Crystal & Symmetry & System & Functional & Remark & Result & lab value \\
\hline
Ge4H & - & sheet, with Cl for the outermost H & LAK & - & CBM depth below vacuum 5.39 eV & - \\
tetragonal WMoN & I4$_1$md & (110) surface, 6.0 Å thick & SevenNet-l3i5 (machine-learned potential) & - & surface formation energy 2.46 J m⁻² & - \\
GaInN2 & R-3m & Si substituting for In, 1 in 7 & DFT (LDA) & - & theoretical maximum bandgap in the neighbourhood of the Fermi energy 0.419 eV; theoretical energy of the lowest unoccupied state relative to the highest occupied state 0.000 eV & In0.5Ga0.5N (alloy, wurtzite, P63mc): band gap = 1.75 eV (film, 295 K, optical absorption) \\
Ti2NbCN2 & Amm2 & - & DFT (r2SCAN) & - & D(E) averaged from about 0.4 eV below to about 0.4 eV above E$_F$ 0.371 states/eV per atom & - \\
ZnAl2O4 spinel & Fd-3m & Li substituting for Zn, 1 in 4 & DFT (LDA) & doubtful: the moment doesn't fit the electron count, so bands are partly filled on this k-mesh & net spin magnetisation per cell 0.533 Bohr magnetons; highest spin moment of any atom 0.040 Bohr magnetons & - \\
ZrTeSe & - & nanosheet & RPBE & - & work function 4.76 eV & - \\
hexagonal ordered W$_{0.5}$Mo$_{0.5}$Te$_2$ & P-6m2 & Te-site Sb (next to 3 W), +1% biaxial strain in the (0001) plane, 1/16 doping & rev-vdW-DF2 & - & substitution energy 1.14 eV & - \\
cubic ordered Si$_{0.25}$Ge$_{0.75}$C & P-43m & - & DFT (PBE) & - & max. Γ phonon freq. (computed cell) 758.7 cm⁻¹; formation energy referenced to the F-43m phases of SiC and GeC 6.031 meV/atom & - \\
monoclinic WMo$_2$S$_6$ & Cm & nanosheet, 1-layer & HSE06@PBE & - & theoretical E$_{gap}$ 2.38 eV & - \\
rhombohedral ZnCd$_3$TeSe$_3$ & R3m & - & hybrid DFT (HSE06) & doubtful: it includes the strain energy of another functional's geometry & formation energy referenced to the P-43m phases of ZnCd$_3$Te$_4$ and ZnCd$_3$Se$_4$ 13.05 meV/atom & - \\
epsilon-iron & - & (10-11) surface, 11.2 Å thick & DFT (PBEsol) & doubtful & work function 5.11 eV & Fe (Im-3m): work function = 4.65 eV (polycrystal, preferred literature value) \\
tetragonal TaAsO$_5$ & P4/nmm & - & SevenNet-0 (machine-learned potential) & - & E$_{form}$ -2.04 eV atom⁻¹ & - \\